compound  symmetry  case  method  result  experiment
C13H11Br2N2Sb  Cm  at 8 GPa  r²SCAN  lattice constant a 6.913 Å; lattice constant b 16.05 Å; lattice constant c 4.932 Å; density 2.927 g/cm³; mean distance to the nearest neighbour 1.265 Å; shortest distance from N to its first shell of neighbours 1.328 Å  C13H11Br2N2Sb (Cm): a = 7.781, b = 16.546, c = 5.573 Å (single crystal, 120 K, single-crystal X-ray diffraction, on the paper's own axes)
cubic SrSnO3  Pm-3m  +1.5% biaxial strain in the (111) plane  HSE  lattice constant a 4.087 Å; density 6.190 g/cm³; mean distance to the nearest neighbour 2.208 Å; shortest distance from Sr to its first shell of neighbours 2.865 Å; longest distance from Sr to its first shell of neighbours 2.914 Å; strain normal to the (111) plane -1.034 %  unstrained SrSnO3 (orthorhombic, Pnma): density 6.56 g/cm³ (powder, X-ray density)
AgLi5O4  C2/m  -  r²SCAN  lattice constant a 4.673 Å; lattice constant b 9.476 Å; lattice constant c 4.649 Å; density 3.412 g/cm³; mean distance to the nearest neighbour 1.947 Å; β of the conventional cell 102.4 °  -
C6N4  P2_1/c  at 6 GPa  HSE06+D3  lattice constant a 6.418 Å; lattice constant b 5.643 Å; lattice constant c 8.769 Å; density 1.775 g/cm³; mean distance to the nearest neighbour 1.189 Å; shortest distance from N to its first shell of neighbours 1.149 Å  C6N4 (P21/c): b = 6.214 Å (295 K, diffraction, on the paper's own axes)
Nb4Ta3Mo2  P-3m1  -  r²SCAN  lattice constant a 4.644 Å; lattice constant c 8.374 Å; density 11.75 g/cm³; mean distance to the nearest neighbour 2.763 Å; shortest distance from Nb to its first shell of neighbours 2.771 Å; longest distance from Nb to its first shell of neighbours 2.862 Å  -
Pt2Co4Fe2Mn  P3m1  +2% biaxial strain in the (0001) plane  GGA-PBEsol  lattice constant a 2.669 Å; lattice constant c 18.06 Å; density 11.81 g/cm³; mean distance to the nearest neighbour 2.470 Å; shortest distance from Fe to its first shell of neighbours 2.401 Å; longest distance from Fe to its first shell of neighbours 2.669 Å  -
Ti2Sn3S5Se5  Cm  +1.5% biaxial strain in the (001) plane  r²SCAN+D3(BJ)  lattice constant a 32.21 Å; lattice constant b 3.699 Å; lattice constant c 5.959 Å; density 4.710 g/cm³; mean distance to the nearest neighbour 2.538 Å; shortest distance from Ti to its first shell of neighbours 2.335 Å  -
C10H8N2S  P-1  at 4.5 GPa  r²SCAN+D3(BJ)  lattice constant a 5.238 Å; lattice constant b 7.425 Å; lattice constant c 9.882 Å; density 1.790 g/cm³; mean distance to the nearest neighbour 1.165 Å; shortest distance from H to its first shell of neighbours 1.074 Å  C10H8N2S (P-1): a = 5.628, b = 8.359, c = 10.3 Å (120 K, X-ray diffraction, on the paper's own axes)
SrCl2  P6_3/mmc  -  HSE06+D3  lattice constant a 5.002 Å; lattice constant c 6.911 Å; density 3.516 g/cm³; mean distance to the nearest neighbour 3.047 Å; shortest distance from Sr to another atom 2.888 Å  SrCl2 (Fm-3m): density 3.09 g/cm³
Al6CuPt  P4/mmm  -  r²SCAN  lattice constant a 3.951 Å; lattice constant c 7.647 Å; density 5.850 g/cm³; mean distance to the nearest neighbour 2.671 Å; shortest distance from Al to its first shell of neighbours 2.631 Å; longest distance from Al to its first shell of neighbours 2.873 Å  -
Ca2CdPBi  Cmc2_1  -2.25% uniaxial strain along [100]  HSE  lattice constant a 4.329 Å; lattice constant b 17.70 Å; lattice constant c 7.032 Å; density 5.333 g/cm³; mean distance to the nearest neighbour 2.854 Å; shortest distance from Cd to its first shell of neighbours 2.676 Å  -
AlMn2B2 MAB phase  Cmmm  +2.4% biaxial strain in the (001) plane  r²SCAN  lattice constant a 2.937 Å; lattice constant b 11.30 Å; lattice constant c 2.787 Å; density 5.687 g/cm³; mean distance to the nearest neighbour 2.026 Å; shortest distance from B to its first shell of neighbours 1.773 Å  AlMn2B2 (Cmmm): a = 2.922, b = 11.072, c = 2.897 Å (powder XRD, on the paper's own axes)
NiZrGe  P4/nmm  -  r²SCAN  lattice constant a 3.841 Å; lattice constant c 6.418 Å; density 7.804 g/cm³; mean distance to the nearest neighbour 2.556 Å; shortest distance from Ge to its first shell of neighbours 2.448 Å; longest distance from Ge to its first shell of neighbours 2.828 Å  -
Cu2Ni5V  I4/mmm  +1.2% biaxial strain in the (001) plane  r²SCAN  lattice constant a 3.599 Å; lattice constant c 13.56 Å; density 8.913 g/cm³; mean distance to the nearest neighbour 2.457 Å; shortest distance from Ni to its first shell of neighbours 2.448 Å; longest distance from Ni to its first shell of neighbours 2.545 Å  -
NaSbV4O12  P-1  +3% biaxial strain in the (001) plane  GGA-PBEsol  lattice constant a 5.541 Å; lattice constant b 7.374 Å; lattice constant c 7.160 Å; density 3.351 g/cm³; mean distance to the nearest neighbour 1.776 Å; shortest distance from Sb to its first shell of neighbours 2.209 Å  -
NiTa2TiSi4  Pmm2  at 3 GPa  GGA-PBEsol  lattice constant a 3.389 Å; lattice constant b 7.370 Å; lattice constant c 4.488 Å; density 8.604 g/cm³; mean distance to the nearest neighbour 2.477 Å  -